First-principles data

Formula  Symmetry  Case  Functional  Remark  Result  observed
Ni4Au  R-3m  -  HSEsol  doubtful: the cell isn't fully relaxed  V/N 12.4 Å³ per atom  -
Cs1 Nb1 O3  R3m, rhombohedral  -  GGA-PBEsol  -  calculated bandgap energy 3.01 eV  -
Ag1 F6 Hf1 Rb1  P312, trigonal  -  r²SCAN  -  V/N 20.0 Å³ per atom  -
NaGaO2  I-42d  -  LDA  -  V/N 12.7 Å³ per atom  NaGaO2 (Pna21): volume 13.12 Å³/atom (diffraction)
Gd1 Lu1 O4  Cm, monoclinic  -  GGA-PBEsol  -  formation energy per atom -2.98 eV/atom  -
NiTi  P21/m  -  GGA-PBEsol  -  frequency of the lowest Γ-point optical mode (negative values denote imaginary frequencies) 155.0 cm-1  -
Pb3 Se3 Sn1 Te1  R3m, rhombohedral  biaxial ε∥ = -1%, (0001) plane  GGA-PBEsol  -  V/N 28.8 Å³ per atom  -
KTaAs2  I-42d  -  WC  -  V/N 33.1 Å³ per atom  -
ordered Ga0.2Al0.8P0.2Sb0.8  R3m, rhombohedral  biaxial ε∥ = +3%, (0001) plane  HSE  -  calculated bandgap energy 0.66 eV  -
Fe1 P1 Te1  P2_1/c, monoclinic  -  PET-OMat-S (machine-learned potential)  -  frequency of the lowest Γ-point optical mode (negative values denote imaginary frequencies) 108.6 cm-1  -
Cu1 Te2 Y1  I-42d, tetragonal  -  HISS  -  calculated bandgap energy 2.35 eV  Cu1 Te2 Y1 (low-temperature trigonal, P-3m1): band gap 0.6 eV (ceramic)
CsKTa2O6  Fm-3m  -  HSE  -  crystal density 7.894 g/cm³; avg. NN distance rNN 2.191 Å; unit-cell edge length a 8.093 Å; mean K–neighbor distance (12 nearest neighbors) 2.861 Å; mean Cs–neighbor distance (12 nearest neighbors) 2.861 Å  -
Ge1 Ru2 Si1 Y1  I4mm, tetragonal  -  r²SCAN  -  formation energy per atom -0.85 eV/atom  -
As1 Ca1 H1  Pnma, orthorhombic  -  DD-r²SCANH  -  calculated minimum direct band gap 1.599 eV  -
Al1 Rh1 Ru1 Ta1  I-4m2, tetragonal  -  optB88-vdW  -  calculated bandgap energy 0.00 eV  -
Cu2NiCo  P4/mmm  -  PBEsol+SOC  -  N(E) within ~0.2 eV of EF 1.522 states/eV per atom; maximum spin magnetic moment on a single atom 1.604 μ_B; largest magnitude of the atomic orbital moment μL 0.120 μ_B  -
Mo2Si3C5  R3m  -  r²SCAN  without LO-TO splitting  highest optical phonon frequency at Γ 846 cm-1  -
Ga1 In1 O4 Zn1  R3m, rhombohedral  biaxial ε∥ = -3%, (11-20) plane  HSE  -  calculated bandgap energy 3.06 eV  unstrained Ga1 In1 O4 Zn1 (phase not stated): band gap 3.4 eV
ordered BeCdS1.5Se0.5  P3m1, trigonal  -  GGA-PBEsol  -  V/N 19.7 Å³ per atom  -
Cs4AuCuAs2  C2/m  +1.5% uniaxial strain along [100]  LDA  -  calculated bandgap energy 0.85 eV  -
Cu2 Rh1 Sc1  P4/mmm, tetragonal  -  HSE  -  N(E) within ~0.2 eV of EF 0.151 states/eV per atom  -
N2 Ta1 Y1  P6_3/mmc, hexagonal  -  MACE-MPA-0 (machine-learned potential)  -  B0 268 GPa  -
Ni2AlGe  P4/mmm  -  r²SCAN+rVV10  -  V/N 11.8 Å³ per atom  -
Sr4H5F3  P-43m  -  HSE  -  calculated bandgap energy 4.39 eV  -